DFT results

At the DFT (r2SCAN) level, orthorhombic Sr₂AlSn₂ in Ibam shows an atomic volume of 33.3 A^3/atom.

At the DFT (r2SCAN) level, monoclinic In₄GaSn₄ in P2/m shows an atomic volume of 26.1 A^3/atom.

At the r2SCAN+rVV10 level, monoclinic Y₄InAsTe₂ in P2/m shows an atomic volume of 28.1 A^3/atom.

At the r2SCAN+rVV10 level, rhombohedral Na₄La₃ScTe₈ in R3̄m shows an atomic volume of 32.8 A^3/atom.

At the DFT (r2SCAN) level, hexagonal ScMn₆Sn₆ in P6/mmm shows an atomic volume of 18.7 A^3/atom.

At the r2SCAN+rVV10 level, monoclinic Ba₂LaPaS₆ in P2₁/c shows an atomic volume of 29.0 A^3/atom.

According to r2SCAN+rVV10, monoclinic Cs₃LaBi₂S₆ in C2/m has an atomic volume of 30.8 A^3/atom.

At the r2SCAN+rVV10 level, CsCeBeS4 in P21/m shows an atomic volume of 24.6 A^3/atom.

According to DFT (r2SCAN), cubic Ra₂YbAmO₆ in Fm3̄m has an atomic volume of 16.4 A^3/atom.

At the DFT (r2SCAN) level, hexagonal Ni₆ZnGe in P6̄m2 shows an atomic volume of 11.0 A^3/atom.

According to r2SCAN+rVV10, monoclinic CsBa₂Br₅ in P2₁/c has an atomic volume of 36.7 A^3/atom. In experiments on CsBa2Br5 (P21/c), the volume is 37.36 Å³/atom (diffraction).

At the DFT (r2SCAN) level, tetragonal Sc₅PdAg₄ in P4/mmm shows an atomic volume of 19.5 A^3/atom.

According to r2SCAN+rVV10, triclinic C₁₃H₁₅AlN₂ in P1̄ has an atomic volume of 9.1 A^3/atom.

According to r2SCAN+rVV10, monoclinic C₁₄H₁₈O₄ in P2₁ has an atomic volume of 8.6 A^3/atom.

At the r2SCAN+rVV10 level, cubic Fr₂NaScBr₆ in Fm3̄m shows an atomic volume of 33.6 A^3/atom.

According to DFT (r2SCAN), orthorhombic La₃CuZn in Cmcm has an atomic volume of 27.9 A^3/atom.

At the r2SCAN+U level, orthorhombic Rb₂TiF₅ in Immm shows an atomic volume of 18.8 A^3/atom.

According to r2SCAN+rVV10, triclinic C₁₃H₁₅NO₅S in P1̄ has an atomic volume of 9.2 A^3/atom.

According to DFT (r2SCAN), orthorhombic NiRuRh₄ in Pmmm has an atomic volume of 13.3 A^3/atom.

At the r2SCAN+rVV10 level, tetragonal La₄SiBi₂ in I4̄2d shows an atomic volume of 32.3 A^3/atom.

At the DFT (r2SCAN) level, orthorhombic CaLaPt in Amm2 shows an atomic volume of 31.4 A^3/atom.

According to DFT (r2SCAN), monoclinic K₂BaZn₂O₄ in C2/m has an atomic volume of 18.0 A^3/atom.

At the DFT (r2SCAN) level, hexagonal Pd₂TiIn in P6₃/mmc shows an atomic volume of 17.3 A^3/atom.

According to DFT (r2SCAN), Ca2Ni3CuSn4 in P-4m2 has an atomic volume of 19.9 A^3/atom.

According to DFT (r2SCAN), hexagonal ScNiSn in P6̄2m has an atomic volume of 17.5 A^3/atom. When ScNiSn (Pnma) is measured, the volume is 18.03 Å³/atom (diffraction).

At the DFT (r2SCAN) level, orthorhombic Rb₃K₄O₄ in Amm2 shows an atomic volume of 23.1 A^3/atom.

According to DFT (r2SCAN), VCoCuGa in F-43m has an atomic volume of 12.1 A^3/atom.

According to DFT (r2SCAN), tetragonal PtCu₄Au₄ in I4/mmm has an atomic volume of 14.7 A^3/atom.

At the DFT (r2SCAN) level, orthorhombic CaLaPH₂ in Cmcm shows an atomic volume of 17.8 A^3/atom.

According to DFT (r2SCAN), monoclinic Hf₂Ta₃Si₄ in P2₁/c has an atomic volume of 16.2 A^3/atom.

According to DFT (r2SCAN), LaMgRu in C2/m has an atomic volume of 23.2 A^3/atom.

At the DFT (r2SCAN) level, KYB12 in Fm-3m shows an atomic volume of 10.2 A^3/atom.